Q: What does DFT-r2SCAN give for HfZrO4 (P21/m)?
A: The modulus of rigidity (Hill average) is 80.38 GPa, the Young's modulus (Voigt–Reuss–Hill average) is 208.7 GPa, the Poisson's ratio (Hill) is 0.298, the polycrystalline longitudinal elastic wave velocity vl is 5.935 km s⁻¹ and the transverse acoustic velocity vT in polycrystalline form is 3.182 km s⁻¹.

Task: estimate the DFT (LDA) result for CuC2P3 (No. 63).
Answer: volume 14.5 Å^3/atom

Q: What does DFT-PBEsol give for TaRh2Al (I4/mmm) (remark: without LO-TO splitting)?
A: The highest optical phonon frequency at Γ is 314 cm^-1.

Task: estimate the PET-OMAD-S (machine-learned potential) result for ZnCdMgO3 (No. 8).
Answer: volume 13.1 Å^3/atom

Task: estimate the vdW-DF-cx result for ordered Ba0.5Sr0.5TaO3 (No. 123) (shear strain of +2.4% between the [001] and [110] directions).
Answer: D(E) averaged from about 0.2 eV below to about 0.2 eV above EF 0.238 states/eV per atom, strain-induced change in total energy 1.625 meV atom⁻¹ and shearing stress (τ) 1.667 GPa

Q: What does DFT-r2SCAN give for HfSnO4 (Cmmm) (at 5 GPa)?
A: The volume is 12.0 Å^3/atom.

Q: What does r2SCAN+D3(BJ) give for LiBaInBi2 (I-4m2)?
A: The D(E) averaged from about 0.2 eV below to about 0.2 eV above EF is 0.036 states/eV per atom.

Q: What does rev-vdW-DF2 give for ZrIrCoAl (F-43m)?
A: The calculated band-gap energy is 0.00 eV.

Task: estimate the HSE12s result for Nb2Cu3O8 (No. 2) (remark: not the ground state).
Answer: net magnetization 0.23 μ_B/atom

Q: What does DFT-PBEsol give for Co4AlIn2Ge (Pmmm) (+4.5% biaxial strain in the (001) plane)?
A: The volume is 13.9 Å^3/atom.

Task: estimate the MACE-MPA-0 (machine-learned potential) result for γ-Ca2SiO4 (Pnma).
Answer: volume 14.2 Å^3/atom
In experiments on it, the volume is 13.72 Å³/atom (diffraction).

Task: estimate the DFT-PBEsol result for In4Al2PSb5 (P3m1) (-1.5% biaxial strain in the (0001) plane).
Answer: calculated band-gap energy 0.00 eV

Q: What does DFT-PBEsol give for ordered Mg0.25Hg0.75Se (No. 215)?
A: The modulus of rigidity (Hill average) is 13.99 GPa, the Young's modulus (Voigt–Reuss–Hill average) is 38.39 GPa, the largest normal-mode wavenumber at the simulation cell's Brillouin-zone center is 268.1 cm^-1, the mixing energy relative to MgSe and HgSe in the F-43m structure is 13.00 meV atom⁻¹, the Poisson's ratio (Hill) is 0.372 and the polycrystalline longitudinal elastic wave velocity vl is 3.151 km s⁻¹.

Q: What does MS0 give for MnCoPtAl (F-43m)?
A: The net magnetization is 1.25 μ_B/atom.

Q: What does DFT-PBEsol give for InNaS2 (No. 164)?
A: The elastic stiffness constant C13 is 20.28 GPa, the elastic stiffness constant C33 is 89.24 GPa, the elastic stiffness constant C44 is 19.26 GPa, the Poisson's ratio (Hill) is 0.275, the polycrystalline longitudinal elastic wave velocity vl is 4.637 km s⁻¹ and the transverse acoustic velocity vT in polycrystalline form is 2.585 km s⁻¹.

Q: What does DFT-r2SCAN give for ordered CdSiAs0.5P1.5 (No. 5) (same cell size and shape as Cd2Ge2AsP3)?
A: The calculated band-gap energy is 1.66 eV.